First-principles data

* PdGa2 in Fm-3m: DFT (LDA) bulk modulus K 123 GPa
* In2ZrF6 in P-3m1, -1.2% biaxial strain in the (0001) plane: rVV10 lowest zone-center optical phonon frequency (negative if imaginary) 34.33 cm-1
* As4W3 in I4/mmm: HISS near-Fermi-level density of states (DOS, window half-width ≈ 0.2 eV) 0.495 states/eV per atom
* NiTa2V3 in R-3m: PET-OMat-S (machine-learned potential) Hill shear modulus 70.00 GPa, Hill Young's modulus E_H 186.6 GPa, elastic modulus C11 263.9 GPa, elastic modulus C12 131.8 GPa, elastic modulus C13 147.2 GPa, elastic modulus C33 304.2 GPa
* F in R-3m, at 4.5 GPa: PBEsol+D3 lowest zone-center optical phonon frequency (negative if imaginary) 54.35 cm-1
* dizirconium carbide in C2/m: hybrid DFT (HSE06) near-Fermi-level density of states (DOS, window half-width ≈ 0.4 eV) 0.451 states/eV per atom
* Ca2Ge3O8 in C2/m: rigid-ion Morse (force field) volume 11.8 Å^3/atom
* HfO4Zn2 in Pbam: PET-MAD-S 1.6 (machine-learned potential) bulk modulus K 172 GPa
* GeTaTi in I4/mmm: DFT (r2SCAN) near-Fermi-level density of states (DOS, window half-width ≈ 0.2 eV) 0.529 states/eV per atom
* HfAuIn in P4/nmm: optB86b-vdW calculated band gap 0.00 eV
* Au2CdGeTe4 in I-42m, on the lattice of Au2CdSiTe4: OFR2 near-Fermi-level density of states (DOS, window half-width ≈ 0.2 eV) 0.091 states/eV per atom
* CaLaPt2Zn2 in P-3m1: DFT (r2SCAN) calculated band gap 0.00 eV
* Al2As2In3P3 in Imm2: GFN1-xTB (tight binding) (remark: without LO-TO splitting) top zone-centre optical mode 393 cm-1
* Mo2S4Te2W in Cm: r2SCAN+D3(BJ) (remark: without LO-TO splitting) top zone-centre optical mode 430 cm-1
* rhombohedral perovskite AlBiO3: DFT (r2SCAN) lowest zone-center optical phonon frequency (negative if imaginary) 76.85 cm-1, κ_l,avg (300 K) 4.807 W m-1 K-1, lattice thermal conductivity perpendicular to the c axis at 300 K 4.626 W m-1 K-1, average κ_L at 300 K (isotopically pure) 4.808 W m-1 K-1
* ZrRuAg2 in I4/mmm: SevenNet-l3i5 (machine-learned potential) elastic modulus C44 51.79 GPa, isotropic Poisson ratio (VRH) 0.379
* A15 IrNb3: hybrid DFT (HSE06) near-Fermi-level density of states (DOS, window half-width ≈ 0.4 eV) 0.406 states/eV per atom
* WC-type hafnium monosulfide in P-6m2, biaxially strained by -1.2% in the (11-20) plane: DFT (r2SCAN) volume 16.9 Å^3/atom
* antimonselite (antimony selenide): HSE06+D3 volume 27.6 Å^3/atom; vs experiment: volume = 26.92 Å³/atom (diffraction)
* D022 InPd3: DFT (r2SCAN) ρλ figure of merit for basal-plane transport 12.70 10⁻¹⁶ Ω m², ρλ along the c-axis 9.558 10⁻¹⁶ Ω m²
* Al3Cu3MoNb in P4mm: DFT (r2SCAN) density 6.719 g cm⁻³, mean nearest-neighbour (NN) spacing 2.617 angstrom, a 3.771 angstrom, lattice constant c 8.003 angstrom, ⟨d_NN⟩ (Mo site, 12-fold coordination) 2.730 angstrom
* 1T-HfSe2 in P-3m1, +1.6% uniaxial strain along [1-100], other dimensions held: DFT (LDA) lowest zone-center optical phonon frequency (negative if imaginary) 98.24 cm-1
* CrMo2Pt6Zn3 in Cmmm: DFT (r2SCAN) (remark: not the ground state) E_f -0.47 eV atom⁻¹
* SrCaAg2 in P4/mmm: DFT (r2SCAN) phonon-limited basal-plane resistivity at 300 K 14.57 micro-ohm cm, phonon resistivity ρ_ph parallel to c at T = 300 K 15.00 micro-ohm cm, λ_e-ph 0.408, mean free path l_e of conduction electrons at 300 K 8.655 nm
* Hg2MgTe4Zn in Pmm2: hybrid DFT (HSE06) volume 33.3 Å^3/atom
* Mg2O3Zn in Cmcm: HSE06+BSE refractive index at λ = 589 nm from the Bethe–Salpeter equation 1.881
* beryllium in P63/mmc, applied [0001]–[11-20] shear of +5.4%: DFT (PBEsol) resistivity ρ at 300 K 3.8 micro-ohm cm; vs experiment: unstrained Be (P63/mmc): resistivity = 4 μΩ cm (298 K, conductivity)
* PbRh2Sn3 in Fmm2: DFT (PBEsol) (remark: without LO-TO splitting) top zone-centre optical mode 220 cm-1
* CuLiNaPS4 in I-4, +1.6% biaxial strain in (001), no Poisson relaxation: HISS calculated direct band gap 3.826 eV
* Sc6AlFeO2 in Fm-3m: DFT (PBEsol) isotropic Poisson ratio (VRH) 0.231, v_L (polycrystal) 7.255 km/s, v_t (polycrystal) 4.293 km/s, Debye temperature from elastic wave velocities 560.2 K
* AuGeIn2Sr in I4mm, uniaxially strained by +0.5% along [110]: DFT (PBEsol) near-Fermi-level density of states (DOS, window half-width ≈ 0.2 eV) 0.264 states/eV per atom, energy difference ΔE with respect to the unstrained lattice 0.148 meV per atom, axial stress under uniaxial loading (tensile positive) 0.372 GPa
* Cu2HgSiSTe2Se in Cm: DFT (r2SCAN) a 8.410 angstrom, cell length b 8.415 angstrom, lattice constant c 6.945 angstrom, density 6.125 g cm⁻³, mean nearest-neighbour (NN) spacing 2.372 angstrom, β (conventional cell) 127.2 °